Calculated properties

Formula	Space group	Case	Method	Mean atomic volume [Å³/atom]	experiment
tetragonal WNb	No. 123	-	PET-OMAD-S (machine-learned potential)	16.5	-
orthorhombic PtIrW2	No. 47	-	MACE-MPA-0 (machine-learned potential)	15.3	-
WC-type NbN	-	-	GGA-PBEsol	10.6	volume = 10.44 Å³/atom (diffraction)
orthorhombic InAg6Mg5	No. 71	-	GGA-PBEsol	17.9	-
Li2Ga2S3Te	C2	-	HSE	22.2	-
CoSCl	C2/m	-	rVV10	17.9	-
orthorhombic Sr4SiGeO8	No. 65	-	MACE-MPA-0 (machine-learned potential)	12.9	-
rhombohedral Ru3IrZr2	No. 166	-	PET-OMat-S (machine-learned potential)	16.7	-
orthorhombic PdZr2Si2	No. 71	+2% uniaxial strain along [010]	PET-MAD-S 1.6 (machine-learned potential)	17.1	-
triclinic Ga2K2IBr5	No. 1	-	DFT-LDA	30.3	-
orthorhombic Sn2Pb5Se7	No. 71	Immm order with 43% unlike pairs	PET-OMAD-S (machine-learned potential)	27.8	-
orthorhombic GaAl5P5As	No. 25	-	HSE	20.9	-